crystal; symmetry; case; functional; V/N [Å^3/atom]; lab value
GaAlAsSb; No. 160; -; PET-OMat-S (machine-learned potential); 26.7; -
Nb7MoN8; No. 25; +1.6% biaxial strain in the (010) plane; PET-OMat-S (machine-learned potential); 11.0; -
Fe4CoPt5; No. 123; -1.5% uniaxial strain along [100]; PBEsol; 13.2; -
Ta3VO10; Pm; at 6 GPa; PBEsol; 11.4; -
MoB2; P63/mmc; -; PBE; 9.2; MoB2 (P6/mmm): volume = 8.27 Å³/atom (diffraction)
Ca5CdO6; No. 8; -; MACE-MPA-0 (machine-learned potential); 16.6; -
CaPbTi2O6; No. 25; -; PBE; 13.6; -
TiNbRu2; No. 225; -; PBEsol; 14.8; -
WMoS3Se; No. 8; -; PBE+D3(BJ); 17.9; -
Hg2ZnTe3; No. 44; -; PBE; 34.2; -
Li4BaSe2I2; P4/mmm; -; MACE-MPA-0 (machine-learned potential); 30.8; -
SiGe; I-4m2; -2.4% biaxial strain in the (001) plane; PBE; 21.8; -
CuCd2ZnO4; No. 38; -; PBEsol; 13.1; -
GaAl6NAs6; No. 8; -; AM05; 20.9; -
tetragonal spinel CoV2O4; -; -; PBE+U; 11.2; -
NbRhCo2; No. 123; -; PBEsol; 12.5; -
Al2Mo; No. 123; -; EAM (force field); 22.0; -
In2GaAlSe6; No. 187; -; PBE+D3(BJ)-ATM; 24.6; -
TiWN2; P-6m2; P-6m2 order with 8% unlike pairs; PET-MAD-S 1.6 (machine-learned potential); 9.9; -
Tl2SnPbI6; No. 123; -; PBEsol; 45.9; -
HfOsSi; No. 189; -; PET-OMat-S (machine-learned potential); 15.8; -
aluminum phosphide (AlP); No. 194; at 3 GPa; LDA; 20.4; -
RbKLa2Te4; No. 12; -; MACE-MPA-0 (machine-learned potential); 41.0; -
ZnHgAsBr; No. 156; -; SevenNet-l3i5 (machine-learned potential); 28.9; -
SiSnO4; No. 65; -; PBEsol; 10.0; -
monoclinic Nb6C5; No. 12; -; PET-OMat-S (machine-learned potential); 12.4; volume = 12.00 Å³/atom (diffraction)
WMo; R-3m; -; PBE; 16.4; -
Cu6AlSn; No. 25; -; PBEsol; 12.9; -
Si3Ge5; No. 6; +1% biaxial strain in the (010) plane; PBE; 22.9; -
CoPtNi6Si8; No. 6; -; MACE-MPA-0 (machine-learned potential); 12.4; -
RuNiBi2; No. 164; -; PBE; 20.6; -
La3NbO7; No. 63; -; r2SCAN; 14.9; volume = 15.01 Å³/atom (diffraction)